Simulation summary

SbO2 (antimony dioxide) (space group No. 141) by PBE+D3 → E_f -1.24 eV/atom; vs lab value: Sb2O4 (phase not stated): formation enthalpy = -907.5 kJ/mol, or -1.568 eV/atom (298 K)
Rb2Hf2O5 (space group No. 123) by SevenNet-0 (machine-learned potential) → E_f -2.80 eV/atom
ZrSiO4 (zirconium(IV) silicate) (space group No. 113) by r2SCAN+D3(BJ)-ATM → E_f -3.14 eV/atom; vs lab value: ZrSiO4 (I41/amd): formation enthalpy = -2024 kJ/mol (298 K, NIST-JANAF thermochemical tables)
PbHgSe2 (space group No. 166) by r2SCAN → E_f -0.37 eV/atom
cubic perovskite barium lithium fluoride by LDA → E_f -3.75 eV/atom
HfNb7C2N6 (space group Pmm2) by PW91 (remark: doubtful: it includes the strain energy of another functional's geometry) → E_f -1.16 eV/atom
PdCo2Si6 (space group P-3m1) by SevenNet-0 (machine-learned potential) → E_f -0.42 eV/atom
GaAlSb2 (space group No. 115) by r2SCAN (remark: doubtful: it includes the strain energy of another functional's geometry) → E_f -0.25 eV/atom
Sb2CS (space group No. 160) by PBEsol → E_f 0.67 eV/atom
Ga5AlP3As3 (space group No. 8) by PET-OMat-S (machine-learned potential) → E_f -0.39 eV/atom
Ru3Ir2NiCu2 (space group C222) by PBEsol → E_f 0.17 eV/atom
HfTlAlP2 (space group No. 115) by PET-OMAD-S (machine-learned potential) → E_f -0.23 eV/atom
LiCoPO4 (lithium cobalt(II) phosphate) (space group No. 148) by PBE (remark: not the ground state) → E_f -1.83 eV/atom
ScInAlN3 (space group No. 164), P-3m1 chemical order, 17% hetero-pairs by r2SCAN → E_f -1.07 eV/atom
HfCuAl (space group No. 216) by optB88-vdW → E_f -0.29 eV/atom
alpha-quartz SiO2 (space group P3221) by RPBE (remark: doubtful: it includes the strain energy of another functional's geometry) → E_f -2.65 eV/atom; vs lab value: formation enthalpy = -3.15 eV/atom (α-quartz, 298 K)